Calculated properties

crystal & symmetry & theory & remark & theoretical band gap [eV] & experimental value \\
\hline
TlNi₃O₆ & Cmcm & r²SCAN & - & 0.35 & - \\
MgWIr₂ & Fm-3m & r²SCAN & - & 0.00 & - \\
MgZnPtO₄ & Imma & DD-r2SCANH with spin-orbit coupling & - & 3.34 & - \\
BeAu₂SiTe₄ & I-4 & HSE06+D3 & - & 1.15 & - \\
Sm2Ru3Ga5 & Ibam & r²SCAN & 4f levels left out & 0.00 & - \\
BaSr₄Ti₅O₁₅ & P4/mmm & HSE06 & - & 3.32 & Ba0.2Sr0.8TiO3 (alloy, Pm-3m): smallest direct gap 3.63 eV (film, optical transmission) \\
AgAl₃As₂Te₂ & C2 & HSE06 with spin-orbit coupling & - & 1.68 & - \\
Ag₂CuSbO₄ & P1 & HSE06 & - & 0.67 & - \\